| Crystal | Space group | Case | Method | Remark | Result | experiment |
|---|---|---|---|---|---|---|
| Ni2InAuSn2 | P-4m2 | on the lattice of Cu2InAuSn2 | SevenNet-l3i5 (machine-learned potential) | without LO-TO splitting | highest zone-center phonon 155 cm-1 | - |
| AuGeAs2 | C2/m | +1.5% biaxial strain in the (010) plane | r2SCAN | - | lowest optical phonon at the zone centre (negative if imaginary) 15.91 cm⁻¹ | - |
| AuO4P | C2/c | - | PET-OMAD-S (machine-learned potential) | doubtful: it relaxed to a cell whose proportions differ from the given one's by over 8% | mean lattice thermal conductivity at 300 K 10.43 W/(m K); mean lattice thermal conductivity at 300 K with a single isotope of each element 10.44 W/(m K) | - |
| Al3Co2Si | Pn-3m | - | r2SCAN | - | density 4.462 g/cm³; mean distance to the nearest neighbour 2.394 Å; lattice constant a 5.528 Å; mean distance from Si to its 4 nearest neighbours 2.394 Å; mean distance from Al to its 4 nearest neighbours 2.394 Å | - |
| Al2AsGa2P3 | P3m1 | - | BEEF-vdW | - | calculated smallest direct gap 1.428 eV | - |
| H | P63/mmc | - | sX-LDA | - | calculated smallest direct gap 8.824 eV | H2 (solid, P63/mmc): optical gap = 10.9 eV (electronic excitation threshold at zero pressure) |
| Tl2FBr | R-3m | on the lattice of Cs2FBr | DD-RSH-CAM | - | calculated smallest direct gap 4.577 eV | - |
| GeTi | P6_3/mmc | - | HSE06 | doubtful: it includes the strain energy of another functional's geometry | formation energy -0.53 eV/atom | - |
| Pb3Si3Sn2 | Cmm2 | - | HSE06 | - | volume 30.7 Å³/atom | - |
| Be5Pt | F-43m | [001]–[110] shear strain: +3.38% | PBEsol | without LO-TO splitting | highest zone-center phonon 893 cm-1 | - |
| Sc5GaN6 | Pmmm | on the lattice of Sc5InN6 | HSE06 | - | calculated band gap 1.40 eV | - |
| chalcopyrite CuGaS2 | - | (001) biaxial strain, ε = -1.5% | HSE06 | - | volume 18.7 Å³/atom | unstrained CuGaS2 (I-42d): volume = 18.75 Å³/atom (diffraction) |
| Cd7ZnS8 | P3m1 | - | r2SCAN | - | lowest optical phonon at the zone centre (negative if imaginary) 20.65 cm⁻¹; mean lattice thermal conductivity at 300 K 7.702 W/(m K); lattice thermal conductivity across the c axis at 300 K 8.228 W/(m K); lattice thermal conductivity along the c axis at 300 K 6.651 W/(m K); mean lattice thermal conductivity at 300 K with a single isotope of each element 7.984 W/(m K) | - |
| Cl3Cs2Tl | Immm | (001) biaxial strain, ε = +1.5% | HSE06 | - | lowest optical phonon at the zone centre (negative if imaginary) -51.87 cm⁻¹ | - |
| CsF6Ge2Rb | Pm | using the CsKGe2F6 cell parameters | HSE06 | - | calculated smallest direct gap 4.912 eV | - |
| CoPdSi | F-43m | - | r2SCAN | - | density of states within about 0.2 eV of the Fermi level 0.573 states/eV per atom; mean Fermi velocity 4.871 10⁵ m/s; shear modulus (Hill average) 66.53 GPa; Young's modulus (Hill average) 178.9 GPa; elastic constant C11 330.1 GPa; elastic constant C12 122.4 GPa | - |